r²SCAN+U run on KMnVO₄ (space group P3̄) finished: average volume per atom = 16.2 A^3/atom [lab value: KMnVO4 (P21/c): volume = 14.10 Å³/atom (293 K, diffraction)]
r2SCAN run on LuNiSn (space group Pnma) finished: average volume per atom = 19.2 A^3/atom
r²SCAN+D4 run on beta-BiI (space group C2/m) finished: average volume per atom = 41.4 A^3/atom [lab value: volume = 39.78 Å³/atom (diffraction)]
r²SCAN+rVV10 run on UO2F (space group P21/m) finished: average volume per atom = 14.2 A^3/atom
HSE06 run on MgSiF6 (space group I4/m) finished: average volume per atom = 12.2 A^3/atom
r2SCAN run on ThNi₂B₂C (space group I4/mmm) finished: average volume per atom = 11.4 A^3/atom
r²SCAN+rVV10 run on double perovskite Ba₂NiMoO₆ (space group Fm3̄m) finished: average volume per atom = 12.9 A^3/atom [lab value: volume = 13.03 Å³/atom (diffraction)]
r²SCAN+rVV10 run on MgNi₂Se₄ (space group C2/m) finished: average volume per atom = 19.2 A^3/atom
r2SCAN run on NaAl3Ti2O9 (space group P-3) finished: average volume per atom = 9.8 A^3/atom
r2SCAN run on TiMn₆Ge₆ (space group Immm) finished: average volume per atom = 14.0 A^3/atom
r²SCAN+U run on double perovskite Ca₂FeWO₆ finished: average volume per atom = 11.8 A^3/atom
HSE06 run on TlBa₂NbO₆ (space group Amm2) finished: average volume per atom = 15.4 A^3/atom
r²SCAN+U run on Co₂O(PO₄) (space group Pnnm) finished: average volume per atom = 12.1 A^3/atom
HSE06 run on rutile-type zirconium oxide finished: average volume per atom = 12.8 A^3/atom [lab value: ZrO2 (P21/c): volume = 11.74 Å³/atom (diffraction)]
PBE run on CoNi (space group Pnma) finished: average volume per atom = 10.9 A^3/atom
HSEsol run on ordered In₀.₅Al₀.₅P (space group I4̄2d) finished: average volume per atom = 22.4 A^3/atom
r2SCAN run on AgMo₃Te₃ (space group P6₃/m) finished: average volume per atom = 26.2 A^3/atom
r2SCAN run on MgCo2O4 (space group Fd-3m) finished: average volume per atom = 9.4 A^3/atom
r2SCAN run on NaCuTe (space group F4̄3m) finished: average volume per atom = 21.6 A^3/atom [lab value: NaCuTe (P4/nmm): volume = 22.73 Å³/atom (diffraction)]
r2SCAN run on Nb2CH (space group P3m1) finished: average volume per atom = 11.2 A^3/atom
r2SCAN run on LiNiMnO4 (space group Imma) finished: average volume per atom = 9.5 A^3/atom
r²SCAN+rVV10 run on P₂O₂F₄ (space group P2₁/m) finished: average volume per atom = 14.7 A^3/atom
PBE run on Sc₂TiCrC₄ (space group Immm) finished: average volume per atom = 10.8 A^3/atom
r2SCAN run on LaCoBeSi₂ (space group I4̄m2) finished: average volume per atom = 16.1 A^3/atom